Computed values

* CdHgSeTe (space group P3m1), Sb substituting for Se (site 1 of 3), 1 in 9: r2SCAN meta-GGA substitution energy 1.42 eV
* V4AuAsN2 (space group #187): DFT (PBEsol) formation energy -0.82 eV/atom
* Na4InBr5 (space group I4/m), (110) surface, 13.5 Å film: HISS+SOC calculated band gap 3.67 eV
* TaNi5 (space group #65): BEEF-vdW density of states within about 0.4 eV of the Fermi level 0.867 states/eV per atom
* HfZrTiS4Se2 (space group Cm): HSE06+D3 mean distance from Hf to its 6 nearest neighbours 2.563 Å, mean distance from Zr to its 6 nearest neighbours 2.606 Å
* Y6C2NTe3(010) surface (space group #12), film 16.9 angstroms in thickness: HSE06 hybrid DFT calculated band gap 0.00 eV
* K2AuSb (space group #63): r2SCAN meta-GGA lattice constant a 10.47 Å, lattice constant b 7.896 Å, lattice constant c 6.576 Å [measured: a = 10.459 Å (powder diffraction, on the paper's own axes)]
* Gd3FeAlS7 (space group #173), neutral interstitial F, supercell size: 24 atoms: DFT (PBEsol) largest shift of a host atom 0.415 Å